First-principles data

We ran HSE06 on TaMoSi2As2 (P4mm) and found that its energy of formation is -0.5 eV/atom.
When ZrAgCu4 (F-43m) is calculated with LDA, the density of states within about 0.2 eV of the Fermi level is 0.556 states/eV per atom.
When W2Mo2Te5SSe2 (Pm) is calculated with r²SCAN+rVV10, the volume is 24 Å³/atom.
When ZrIr2Zn (P4/mmm) ((110) plane strained biaxially by -1.5%) is calculated with r²SCAN+SOC, the volume is 15 Å³/atom.
We ran PBEsol on AgCu5 (R32) (lattice parameters set to RhCu5 values) and found that its resistivity from phonons at 300 K (in the basal plane) is 2.380 μΩ cm, its resistivity from phonons at 300 K (along c) is 2.643 μΩ cm, its electron-phonon coupling constant λ is 0.155 and its electrons' mean free path at 300 K is 33.05 nm.
When caesium arsenate (P6_3) is calculated with DD-PBE0+SOC, the computed smallest direct gap is 6.199 eV.
We ran r²SCAN+D3(BJ) on strontium monotelluride (P6_3/mmc) (uniaxial [11-20] strain of -1.2%) and found that its computed band gap is 2.2 eV. Experiment gives unstrained SrTe (Fm-3m) a smallest direct gap of 3.6 eV (optical spectroscopy).
We ran LDA on MgZrIrAl (F-43m) and found that its energy of formation is -0.7 eV/atom.
When PtIn6 (P4/mmm) is calculated with HSE06 (remark: doubtful), the density of states within about 0.2 eV of the Fermi level is 0.411 states/eV per atom.
We ran MACE-MPA-0 (machine-learned potential) on YNiGa2Al4 (P4/mmm) and found that its elastic constant C44 is 48.73 GPa, its Poisson's ratio (Hill average) is 0.267, its longitudinal speed of sound in a polycrystal is 5.621 km/s, its transverse speed of sound in a polycrystal is 3.167 km/s and its elastic Debye temperature is 404.0 K.
When Na2Li2SrP2 (R-3m) is calculated with HSE06, the bulk modulus is 38 GPa.
We ran HSE06 on stannite Cu2ZnSiTe4 ((100) plane strained biaxially by -1.2%) and found that its computed smallest direct gap is 1.125 eV. Measurements on unstrained Cu2ZnSiTe4 (tetragonal, I-42m) find a band gap of 1.47 eV.
We ran HSE06 on TiZr2N (Immm) (on the lattice of HfZr2N) and found that its computed band gap is 0.0 eV.
We ran BEEF-vdW on BaSrWMoO8 (I-4) and found that its energy of formation is -2.7 eV/atom.
We ran rVV10 on Hf2SnS3Se3 (P3m1) ((0001) plane strained biaxially by +3%) and found that its volume is 25 Å³/atom.
When B2 ZnMn (Pm-3m) (on the lattice of TaMn) is calculated with r2SCAN (remark: without LO-TO splitting), the top optical phonon is 222 cm-1.